* K2LiVCl6 (Fm-3m): r²SCAN+U shifted to the HSE06 gap refractive index in the long-wavelength limit 1.74, ε∞ 3.04, refractive index at 589 nm 1.78, Abbe no. 24, threshold energy for direct absorption of 1 per micrometer 3.02 eV, theoretical blueshift of the absorption onset from the bandgap 0.11 eV
* Rb2LiAlAs2 (Ibam): r²SCAN+rVV10 shifted to the HSE06 gap refractive index in the long-wavelength limit 2.53, ε∞ 6.38, refractive index at 589 nm 2.83, double refraction at long wavelengths 0.111, birefringence at 589 nm 0.166, threshold energy for direct absorption of 1 per micrometer 2.36 eV
* CaTe2O5 (P21/c): r²SCAN shifted to the HSE06 gap refractive index in the long-wavelength limit 1.91, ε∞ 3.66, refractive index at 589 nm 1.96, double refraction at long wavelengths 0.113, birefringence at 589 nm 0.126, Abbe no. 28
* AlS (R-3m): r²SCAN+rVV10 shifted to the HSE06 gap refractive index in the long-wavelength limit 2.33, ε∞ 5.41, refractive index at 589 nm 2.45, double refraction at long wavelengths 0.097, birefringence at 589 nm 0.119, threshold energy for direct absorption of 1 per micrometer 3.27 eV
* Bi2TeI (R-3m): r²SCAN+rVV10 shifted to the HSE06 gap refractive index in the long-wavelength limit 4.49, ε∞ 20.2, refractive index at 589 nm 4.16, double refraction at long wavelengths 0.494, birefringence at 589 nm 0.563, threshold energy for direct absorption of 1 per micrometer 0.35 eV
* K3Na3HgF8 (R-3m): r²SCAN shifted to the HSE06 gap refractive index in the long-wavelength limit 1.43, ε∞ 2.03, refractive index at 589 nm 1.44, double refraction at long wavelengths 0.004, birefringence at 589 nm 0.005, Abbe no. 62
* Y4GeO8 (Pnma): r²SCAN shifted to the HSE06 gap refractive index in the long-wavelength limit 1.89, ε∞ 3.59, refractive index at 589 nm 1.92, double refraction at long wavelengths 0.048, birefringence at 589 nm 0.051, Abbe no. 47 [experiment: Y4GeO8 (phase not stated): refractive index = 1.887]
* Sr4BiO(PO4)3 (P21/m): r²SCAN shifted to the HSE06 gap + spin-orbit coupling refractive index in the long-wavelength limit 1.76, ε∞ 3.09, refractive index at 589 nm 1.78, double refraction at long wavelengths 0.037, birefringence at 589 nm 0.040, Abbe no. 42
* silver zinc iodide (I-42m): r²SCAN shifted to the HSE06 gap + spin-orbit coupling refractive index in the long-wavelength limit 2.12, ε∞ 4.50, refractive index at 589 nm 2.22, double refraction at long wavelengths 0.001, birefringence at 589 nm 0.002, Abbe no. 15
* Rb2Ag3Cl5 (C2/m): r²SCAN+rVV10 shifted to the HSE06 gap refractive index in the long-wavelength limit 1.82, ε∞ 3.31, refractive index at 589 nm 1.86, double refraction at long wavelengths 0.015, birefringence at 589 nm 0.017, Abbe no. 31
* Ac2IF5 (Immm): r²SCAN shifted to the HSE06 gap refractive index in the long-wavelength limit 1.74, ε∞ 3.03, refractive index at 589 nm 1.77, double refraction at long wavelengths 0.089, birefringence at 589 nm 0.099, Abbe no. 41
* Hf(AsO4)F (C2/m): r²SCAN shifted to the HSE06 gap refractive index in the long-wavelength limit 1.78, ε∞ 3.17, refractive index at 589 nm 1.80, double refraction at long wavelengths 0.060, birefringence at 589 nm 0.063, Abbe no. 55
* K2Nd2IrO7 (R-3c): r²SCAN shifted to the HSE06 gap refractive index in the long-wavelength limit 2.25, ε∞ 5.06, refractive index at 589 nm 2.76, double refraction at long wavelengths 0.083, birefringence at 589 nm 0.187, threshold energy for direct absorption of 1 per micrometer 2.13 eV
* LiTlIn2I4 (P2/m): r²SCAN+rVV10 shifted to the HSE06 gap refractive index in the long-wavelength limit 2.48, ε∞ 6.14, refractive index at 589 nm 2.78, double refraction at long wavelengths 0.057, birefringence at 589 nm 0.061, threshold energy for direct absorption of 1 per micrometer 2.00 eV
* Ba4GeBr4 (C2/m): r²SCAN+rVV10 shifted to the HSE06 gap refractive index in the long-wavelength limit 2.49, ε∞ 6.20, refractive index at 589 nm 2.41, double refraction at long wavelengths 0.302, birefringence at 589 nm 0.358, threshold energy for direct absorption of 1 per micrometer 1.10 eV
* stannous hydrogen phosphate (P21/c): r²SCAN+rVV10 shifted to the HSE06 gap refractive index in the long-wavelength limit 1.84, ε∞ 3.39, refractive index at 589 nm 1.88, double refraction at long wavelengths 0.039, birefringence at 589 nm 0.042, Abbe no. 32
* Ga2TeSe2 (Cc): r²SCAN+rVV10 shifted to the HSE06 gap refractive index in the long-wavelength limit 2.72, ε∞ 7.38, refractive index at 589 nm 3.03, double refraction at long wavelengths 0.065, birefringence at 589 nm 0.134, threshold energy for direct absorption of 1 per micrometer 2.25 eV
* K3PrDy2Te6 (C2/m): r²SCAN+rVV10 shifted to the HSE06 gap refractive index in the long-wavelength limit 2.50, ε∞ 6.26, refractive index at 589 nm 2.81, double refraction at long wavelengths 0.181, birefringence at 589 nm 0.331, threshold energy for direct absorption of 1 per micrometer 2.76 eV
* Ba2Ta2O7 (Imma): r²SCAN shifted to the HSE06 gap refractive index in the long-wavelength limit 2.06, ε∞ 4.23, refractive index at 589 nm 2.11, double refraction at long wavelengths 0.039, birefringence at 589 nm 0.044, Abbe no. 31
* Na2SnIr2S6 (C2/m): r²SCAN shifted to the HSE06 gap refractive index in the long-wavelength limit 2.72, ε∞ 7.39, refractive index at 589 nm 2.97, double refraction at long wavelengths 0.500, birefringence at 589 nm 0.682, Abbe no. 7.3
* CsCl-type thallium monobromide (Pm-3m): r²SCAN shifted to the HSE06 gap + spin-orbit coupling refractive index in the long-wavelength limit 2.45, ε∞ 6.01, refractive index at 589 nm 2.69, threshold energy for direct absorption of 1 per micrometer 2.27 eV, theoretical blueshift of the absorption onset from the bandgap 0.57 eV, threshold energy for direct absorption of 10 per micrometer 3.28 eV [experiment: refractive index = 2.418 (at 589 nm), electronic permittivity = 5.4 (square of refractive index)]
* LiTl(NO3)2 (C2/c): r²SCAN shifted to the HSE06 gap refractive index in the long-wavelength limit 1.78, ε∞ 3.17, refractive index at 589 nm 1.82, double refraction at long wavelengths 0.287, birefringence at 589 nm 0.312, Abbe no. 27
* Zn4B2O7 (C2): r²SCAN shifted to the HSE06 gap refractive index in the long-wavelength limit 1.66, ε∞ 2.76, refractive index at 589 nm 1.69, double refraction at long wavelengths 0.037, birefringence at 589 nm 0.040, Abbe no. 39
* Na4Sm3TmS8 (R-3m): r²SCAN shifted to the HSE06 gap refractive index in the long-wavelength limit 2.23, ε∞ 4.98, refractive index at 589 nm 2.34, double refraction at long wavelengths 0.122, birefringence at 589 nm 0.151, Abbe no. 14